DFT results

CHGNet 0.3.0 (machine-learned potential) predicts that CuPdSr2 (No. 160) ((11-20) plane strained biaxially by -2%) (remark: without LO-TO splitting) has a highest zone-center phonon frequency of 154 cm-1.
HSE12s gives Ca2InSn (No. 123) (remark: without LO-TO splitting) a highest zone-center phonon frequency of 212 cm-1.
HSE predicts that cobalt monosilicide (No. 71) (remark: without LO-TO splitting) has a highest zone-center phonon frequency of 519 cm-1. In experiments on CoSi (P213), the highest zone-centre phonon is 420 cm⁻¹ (single crystal, infrared reflectivity).
MACE-MPA-0 (machine-learned potential) predicts that quaternary Heusler CoMnNiSn ((001) plane strained biaxially by -0.5%) (remark: without LO-TO splitting) has a highest zone-center phonon frequency of 206 cm-1.
GGA-PBEsol predicts that Ge2Sn3 (No. 44) (under 2 GPa) (remark: without LO-TO splitting) has a highest zone-center phonon frequency of 235 cm-1.
r²SCAN gives AcBr2I (Cmcm) (+3% uniaxial strain along [010], other dimensions held) (remark: without LO-TO splitting) a highest zone-center phonon frequency of 145 cm-1.
r²SCAN+D3(BJ) predicts that Cu2S3TeV (No. 8) ((001) biaxial strain, ε_∥ = +1.5%, ε_⊥ = 0) (remark: without LO-TO splitting) has a highest zone-center phonon frequency of 471 cm-1.
GGA-PBEsol predicts that As2CaMgRb2 (No. 115) (cell parameters taken from Rb2CaMgSb2) (remark: without LO-TO splitting) has a highest zone-center phonon frequency of 217 cm-1.